Simulation summary

formula & space group & case & experiment & method & volume [Å^3/atom] \\
\hline
monoclinic Ta$_{2}$Se$_{3}$ & P2$_{1}$/m & - & - & PET-OMat-S (machine-learned potential) & 20.5 \\
tetragonal Cd$_{4}$SSe$_{2}$Te & I$\bar{4}$2m & - & - & HSE06 hybrid DFT & 29.5 \\
Ga4Al3P3Sb4 & R3m & -1.6% biaxial strain in the (0001) plane & - & SevenNet-0 (machine-learned potential) & 25.2 \\
tetragonal Cs$_{2}$BaCdAs$_{2}$ & P$\bar{4}$m2 & - & - & DFT (PBEsol) & 36.4 \\
trigonal ZrTiVN$_{3}$ & P3m1 & -4.5% biaxial strain in the (11-20) plane & - & PET-OMat-S (machine-learned potential) & 9.7 \\
tetragonal Li$_{2}$CaZrAs$_{4}$ & P4mm & +1.5% biaxial strain in the (110) plane & - & MACE-MPA-0 (machine-learned potential) & 19.7 \\
orthorhombic HZO & Cmmm & - & - & MACE-MPA-0 (machine-learned potential) & 13.0 \\
hexagonal LiTlO & P6$_{3}$mc & - & - & r²SCAN+D3(BJ) & 16.1 \\
Ti4Ru & R-3m & - & - & DFT (PBEsol) & 15.4 \\
rhombohedral MgHg$_{2}$Cd$_{2}$Te$_{5}$ & R3m & - & - & PET-OMAD-S (machine-learned potential) & 34.2 \\
orthorhombic MgTiAg$_{4}$ & Cmmm & - & - & HSE06 hybrid DFT & 17.3 \\
cubic CrRu$_{3}$ & Pm$\bar{3}$m & +0.8% uniaxial strain along [001] & - & vdW-DF-cx & 13.1 \\
trigonal SrZrP$_{2}$O$_{8}$ & P$\bar{3}$m1 & - & - & HSE06 hybrid DFT & 14.1 \\
trigonal ZrP$_{2}$O$_{6}$H$_{2}$ & P$\bar{3}$m1 & +0.8% biaxial strain in the (0001) plane & unstrained ZrP2O6H2 (P-3m1): volume 12.89 Å³/atom (diffraction) & rev-vdW-DF2 & 12.7 \\
Ni3Ga & I4/mmm & - & - & DFT (PBEsol) & 11.0 \\
ZrIr2SiGe & I4mm & -3% uniaxial strain along [001] & - & DFT (PBEsol) & 15.7 \\
trigonal CsZnBiBr$_{6}$ & P$\bar{3}$1c & - & - & DFT (PBEsol) & 38.7 \\
orthorhombic Na$_{2}$SnCl$_{4}$ & Cmmm & - & - & PET-OMat-S (machine-learned potential) & 28.3 \\
trigonal InAl$_{3}$As$_{2}$Bi$_{2}$ & P3m1 & - & - & DFT (PBEsol) & 28.4 \\
tetragonal Cr$_{3}$Pt$_{5}$ & P4/mmm & - & - & r2SCAN meta-GGA & 14.8 \\
trigonal La$_{2}$SiBr$_{2}$ & P$\bar{3}$m1 & - & - & r²SCAN+D3(BJ) & 33.2 \\
rhombohedral cadmium metastannate & R3c & R3 order with 100% unlike pairs & - & SevenNet-l3i5 (machine-learned potential) & 13.0 \\
trigonal NbMoN$_{2}$ & P$\bar{3}$m1 & - & - & MACE-MPA-0 (machine-learned potential) & 10.5 \\
rhombohedral Al$_{2}$B$_{2}$N$_{3}$As & R3m & - & - & DFT (PBEsol) & 10.2 \\
monoclinic GaSc$_{2}$InN$_{4}$ & P2/m & - & - & r2SCAN meta-GGA & 11.3 \\
triclinic C$_{10}$H$_{7}$F$_{2}$N$_{3}$O & P$\bar{1}$ & at 1 GPa & C10H7F2N3O (P-1) at ambient pressure: volume 10.66 Å³/atom (294 K, diffraction) & r²SCAN+D3(BJ) & 9.3 \\
rhombohedral Al$_{3}$Se$_{3}$S & R$\bar{3}$m & - & - & r2SCAN meta-GGA & 20.6 \\
Y4Ga3Sn & Pmm2 & - & - & DFT (PBEsol) & 24.0 \\
tetragonal magnesium titanate & P4mm & - & MgTiO3 (R-3): volume 10.26 Å³/atom (diffraction) & rev-vdW-DF2 & 12.5 \\
trigonal MgHfN$_{2}$ & P3m1 & -0.5% biaxial strain in the (11-20) plane & - & PET-MAD-S 1.6 (machine-learned potential) & 12.3 \\
trigonal BaPb$_{2}$Te$_{3}$ & P$\bar{3}$m1 & - & - & SCAN+rVV10 & 37.0 \\
hexagonal CaCdPH & P6$_{3}$mc & - & - & r2SCAN meta-GGA & 19.1 \\